{"formula": "Ti3Cu", "sg": "Fm-3m", "xc": "DFT (r2SCAN)", "remark": "doubtful", "maximum local spin moment [μ_B]": 1.640}
{"formula": "SrVF6", "sg": "R-3m", "xc": "WC", "maximum local spin moment [μ_B]": 0.938}
{"formula": "NbVF6", "sg": "I4/mmm", "xc": "DFT (r2SCAN)", "maximum local spin moment [μ_B]": 2.251}
{"formula": "IrWO4", "sg": "I41md", "xc": "HISS", "maximum local spin moment [μ_B]": 0.567}
{"formula": "CrSbF6", "sg": "R-3", "case": "+3% shear strain between [1-100] and [0001]", "xc": "DFT (r2SCAN)", "remark": "doubtful: it relaxed to a cell whose proportions differ from the given one's by over 8%", "maximum local spin moment [μ_B]": 2.558, "ΔE vs. the undeformed cell [meV/atom]": 1.618, "tangential stress [GPa]": 1.207}
{"formula": "CaMnCr4Se8", "sg": "F-43m", "case": "+1% uniaxial strain along [111]", "xc": "DFT (LDA)", "maximum local spin moment [μ_B]": 4.654}
{"formula": "V2SiO5", "sg": "I41/amd", "case": "-4.5% uniaxial strain along [001], other dimensions held", "xc": "hybrid DFT (HSE06)", "maximum local spin moment [μ_B]": 1.877}
{"formula": "GeCu2O4", "sg": "Fddd", "xc": "r²SCAN+D3(BJ)-ATM", "maximum local spin moment [μ_B]": 0.686, "expt.": "GeCu2O4 (I41/amd): ordered moment 0.89 μB (for Cu, roughly, at 2 K, by neutron diffraction, on a powder)"}
{"formula": "CuC2N2S2", "sg": "P-1", "xc": "hybrid DFT (HSE06)", "maximum local spin moment [μ_B]": 0.616, "expt.": "ordered moment 0.3 μB (triclinic chain structure, for Cu, 1.4 K, powder neutron diffraction)"}
{"formula": "VInF3", "sg": "Pm-3m", "case": "-3% biaxial strain in the (111) plane", "xc": "PBEsol+U", "maximum local spin moment [μ_B]": 2.718, "ΔE vs. the undeformed cell [meV/atom]": 6.398, "avg. in-plane stress (+ = tension) [GPa]": -2.284}
{"formula": "TiV2MoO6", "sg": "R3", "case": "+2.4% biaxial strain in the (11-20) plane", "xc": "DFT-PBEsol", "maximum local spin moment [μ_B]": 1.289, "avg. in-plane stress (+ = tension) [GPa]": 7.039}
{"formula": "SbCoF6", "sg": "R-3", "xc": "hybrid DFT (HSE06)", "maximum local spin moment [μ_B]": 2.693}
{"formula": "MnPtF6", "sg": "R-3", "case": "+3% uniaxial strain along [11-20], other dimensions held", "xc": "HISS", "maximum local spin moment [μ_B]": 4.463}
{"formula": "NiC2N2SeS", "sg": "Cm", "case": "-1.5% uniaxial strain along [010]", "xc": "r²SCAN+rVV10", "maximum local spin moment [μ_B]": 1.462, "ΔE vs. the undeformed cell [meV/atom]": 0.538, "tension-positive uniaxial stress [GPa]": -0.712}
{"formula": "Rb2MnI4", "sg": "I4/mmm", "xc": "M06-SX", "maximum local spin moment [μ_B]": 4.574}
{"formula": "NiC2N2S2", "sg": "C2/m", "xc": "AM05+U+SOC", "maximum local spin moment [μ_B]": 1.612, "largest absolute orbital contribution to an atom's magnetic moment [μ_B]": 0.185, "expt.": "ordered moment 1.75 μB (for Ni, 1.5 K, neutron powder diffraction)"}
{"formula": "MnIrCo4", "sg": "F-43m", "xc": "DFT-PBEsol", "maximum local spin moment [μ_B]": 3.340, "ν_H": 0.309, "polycrystalline longitudinal sound velocity [km/s]": 5.705, "aggregate shear-wave velocity V_S [km/s]": 2.999, "Debye temperature derived from elastic moduli [K]": 440.4}
{"formula": "K2V2Br5Cl", "sg": "Amm2", "xc": "BLYP+U", "remark": "not the ground state", "maximum local spin moment [μ_B]": 2.709}
{"formula": "HfMn2S6", "sg": "P-3m1", "xc": "hybrid DFT (HSE06)", "maximum local spin moment [μ_B]": 3.543}
{"formula": "Mn2CoAl", "sg": "F-43m", "case": "+1% uniaxial strain along [001]", "xc": "hybrid DFT (HSE06)", "maximum local spin moment [μ_B]": 3.753, "ΔE vs. the undeformed cell [meV/atom]": 0.417, "tension-positive uniaxial stress [GPa]": 1.071}
{"formula": "Cu2Br3Cl", "sg": "Pm", "xc": "HSE06+D3(BJ)", "maximum local spin moment [μ_B]": 0.600}
{"formula": "MnSiO3", "sg": "R-3", "case": "-0.8% biaxial strain in the (0001) plane", "xc": "OFR2", "maximum local spin moment [μ_B]": 4.398}
{"formula": "ErOF", "sg": "P4/nmm", "xc": "hybrid DFT (HSE06)", "maximum local spin moment [μ_B]": 2.970}
{"formula": "MoTlOCl4", "sg": "C2", "case": "+1.5% biaxial strain in the (100) plane", "xc": "r²SCAN+rVV10", "maximum local spin moment [μ_B]": 0.465, "ΔE vs. the undeformed cell [meV/atom]": 1.411, "avg. in-plane stress (+ = tension) [GPa]": 0.620}